Cs3KLi2(PO4)2 (P-4) was studied in r2SCAN, where its cell volume per atom equals 15.9 Å³/atom. Within r²SCAN+rVV10, mercury vanadium oxide (HgVO3) (P1) is found to have a calculated electronic band gap of 2.25 eV. Within r²SCAN+rVV10, scandium chromium telluride (ScCr6Te8) (P-3m1) is found to have a maximum local magnetic moment of 3.73 μ_B, a volume magnetization μ_0M of 0.73 T, an absolute spin polarisation at the Fermi level of 100 % and an energy advantage of parallel spin alignment over the best alternative arrangement of 69 meV per magnetic atom. Within r²SCAN+U, rubidium chromate (Fddd) is found to have a cell volume per atom of 20.2 Å³/atom. As measured, Rb2CrO4 (Pnma) has a volume of 18.45 Å³/atom (293 K, diffraction). Within r2SCAN, the (100) face of rhodium copper arsenide (RhCuAs) (Pnma) is found to have a workfunction of 4.53 eV. La4Cu3Ge2O6 (C2/m) was studied in r2SCAN, where its crystal density equals 6.84 g/cm³, its ΔE vs. competing phases equals 134 meV per atom, its cohesive energy equals 5.80 eV per atom and its N(E_F) equals 0.11 per eV per atom. Within r2SCAN, the (111) surface of Sr2Ge (Fm-3m) is found to have a surface energy of 0.44 J/m². The (100) face of strontium zirconium titanium nitride (Sr2ZrTiN4) (P4mm) was studied in r2SCAN, where its surface energy equals 1.27 J/m². Co16Si15P (R3) was studied in r2SCAN, where its crystal density equals 6.89 g/cm³, its ΔE vs. competing phases equals 24 meV per atom, its cohesive energy equals 5.12 eV per atom and its N(E_F) equals 0.16 per eV per atom. Within r2SCAN, Ta3CdP2S2 (P-62m) is found to have a rigidity modulus of 45 GPa and an elastic modulus of 117 GPa. Mg2AlGe2P5 (C222_1) was studied in r²SCAN's harmonic phonons, and in part a learned potential's expansion of a structure that it relaxed and DFT didn't, where its zero-point correction to E_g calculated with r2SCAN phonons equals -89 meV, its zero-point plus thermal band-gap renormalisation at 300 K (r²SCAN phonons) equals -158 meV and its dE_g/dT near 300 K (r2SCAN phonons) equals -0.364 meV/K. Within PBEsol, KBaBiZrO6 (F-43m) is found to have a net magnetization of 0.00 μB per atom. Within r2SCAN, CsCo3PtO8 (P63/mmc) is found to have a cell volume per atom of 15.9 Å³/atom. YPd5Hg2 (I4/mmm) was studied in r2SCAN, where its net magnetization equals 0.00 μB per atom. Be2GeSiN4 (I-4) was studied in G₀W₀@r²SCAN (with r²SCAN's spin-orbit coupling added), where its calculated E_g^dir (G0W0+SOC) equals 5.50 eV and its calculated energy of the minimum direct gap above E_g in G₀W₀ with SO coupling equals 0.11 eV. The (201) face of infinite-layer CaCuO2 was studied in r2SCAN, where its surface energy equals 1.27 J/m².